| crystal | symmetry | theory | result | expt. |
|---|---|---|---|---|
| Li₅NaCl₄Br₂ | C2/m | PET-MAD-S 1.6 (machine-learned potential) | arithmetic mean of the Voigt and Reuss shear moduli 17.88 GPa; E_VRH 44.87 GPa; maximum zone-centre vibrational frequency of the computational cell 368.5 1/cm; ΔE_mix vs. Immm Li₃Cl₂Br and Immm Na₃Cl₂Br 8.370 meV/atom; isotropic Poisson ratio (VRH) 0.255; polycrystalline P-wave velocity 4.556 km/s | - |
| Zn₂MgBa₃B₃O₉F₃ | R3 | SevenNet-l3i5 (machine-learned potential) | arithmetic mean of the Voigt and Reuss shear moduli 29.50 GPa; E_VRH 78.58 GPa; maximum zone-centre vibrational frequency of the computational cell 1254 1/cm; ΔE_mix vs. P-6 BaZnBO₃F and P-6 BaMgBO₃F -1.549 meV/atom; isotropic Poisson ratio (VRH) 0.332; polycrystalline P-wave velocity 5.123 km/s | - |
| PbSnSi₄Ge₆ | C222 | GFN1-xTB (tight binding) | arithmetic mean of the Voigt and Reuss shear moduli 29.94 GPa; E_VRH 78.49 GPa; maximum zone-centre vibrational frequency of the computational cell 320.8 1/cm | - |
| ordered CdSe₀.₂₅S₀.₅Te₀.₂₅ | Pm | PET-OMat-S (machine-learned potential) | arithmetic mean of the Voigt and Reuss shear moduli 13.80 GPa; E_VRH 37.48 GPa; maximum zone-centre vibrational frequency of the computational cell 244.5 1/cm; ΔE_mix vs. Amm2 Cd₄S₃Te and Amm2 Cd₄Se₃Te 4.472 meV/atom; isotropic Poisson ratio (VRH) 0.358; polycrystalline P-wave velocity 3.508 km/s | - |
| Zn₃Cd₂MgO₆ | R3 | SevenNet-0 (machine-learned potential) | arithmetic mean of the Voigt and Reuss shear moduli 31.11 GPa; E_VRH 85.40 GPa; maximum zone-centre vibrational frequency of the computational cell 528.7 1/cm; ΔE_mix vs. P3m1 MgZnO₂ and P3m1 CdZnO₂ -0.046 meV/atom; isotropic Poisson ratio (VRH) 0.372; polycrystalline P-wave velocity 5.316 km/s | - |
| Ni₃Co₃Fe₂ | P-4m2 | SevenNet-l3i5 (machine-learned potential) | arithmetic mean of the Voigt and Reuss shear moduli 88.48 GPa; E_VRH 228.4 GPa; stiffness matrix element C11 241.0 GPa; stiffness matrix element C12 157.0 GPa; stiffness matrix element C13 151.8 GPa; stiffness matrix element C33 233.2 GPa | - |
| Ti4NbN5 | Immm | PET-OMAD-S (machine-learned potential) | arithmetic mean of the Voigt and Reuss shear moduli 150.4 GPa; E_VRH 381.4 GPa; isotropic Poisson ratio (VRH) 0.268; polycrystalline P-wave velocity 8.768 km/s; transverse wave speed c_T in a polycrystalline solid 4.937 km/s; Debye temperature from elastic constants 771.1 K | - |
| Hf₄CN₃ | Pm-3m | LDA | arithmetic mean of the Voigt and Reuss shear moduli 193.2 GPa; E_VRH 477.2 GPa; ΔE_mix vs. Fm-3m HfN and Fm-3m HfC -35.81 meV/atom; isotropic Poisson ratio (VRH) 0.235; polycrystalline P-wave velocity 6.297 km/s; transverse wave speed c_T in a polycrystalline solid 3.707 km/s | - |
| Si (silicon) | - | GFN1-xTB (tight binding) | arithmetic mean of the Voigt and Reuss shear moduli 46.83 GPa; E_VRH 118.5 GPa; stiffness matrix element C11 129.1 GPa; stiffness matrix element C12 61.46 GPa; stiffness matrix element C44 58.24 GPa; isotropic Poisson ratio (VRH) 0.265 | shear modulus 65.97 GPa (298 K), Young's modulus 169 GPa (diamond, 298 K, in the (111) plane), C11 166 GPa (single crystal, 300 K), C12 63.9 GPa (diamond cubic, single crystal, 300 K, picosecond acoustics phonon imaging), C44 79.5 GPa (diamond cubic, single crystal, 300 K, picosecond acoustics phonon imaging), Poisson's ratio 0.23 (substrate, approximate) |
| ordered Mg₀.₅Zn₀.₅GeO₃ | R3 | MACE-MPA-0 (machine-learned potential) | arithmetic mean of the Voigt and Reuss shear moduli 72.72 GPa; E_VRH 189.3 GPa; stiffness matrix element C11 324.0 GPa; stiffness matrix element C12 133.6 GPa; stiffness matrix element C13 74.54 GPa; stiffness matrix element C33 246.4 GPa | - |
| Ga₂InScO₆ | R3 | MACE-MPA-0 (machine-learned potential) | arithmetic mean of the Voigt and Reuss shear moduli 72.64 GPa; E_VRH 191.6 GPa; stiffness matrix element C11 295.3 GPa; stiffness matrix element C12 144.6 GPa; stiffness matrix element C13 109.4 GPa; stiffness matrix element C33 273.1 GPa | - |
| ordered Rh₂Sb₀.₅As₀.₅ | R-3m | PET-OMAD-S (machine-learned potential) | arithmetic mean of the Voigt and Reuss shear moduli 57.97 GPa; E_VRH 157.6 GPa; stiffness matrix element C11 256.0 GPa; stiffness matrix element C12 149.5 GPa; stiffness matrix element C13 154.1 GPa; stiffness matrix element C33 257.4 GPa | - |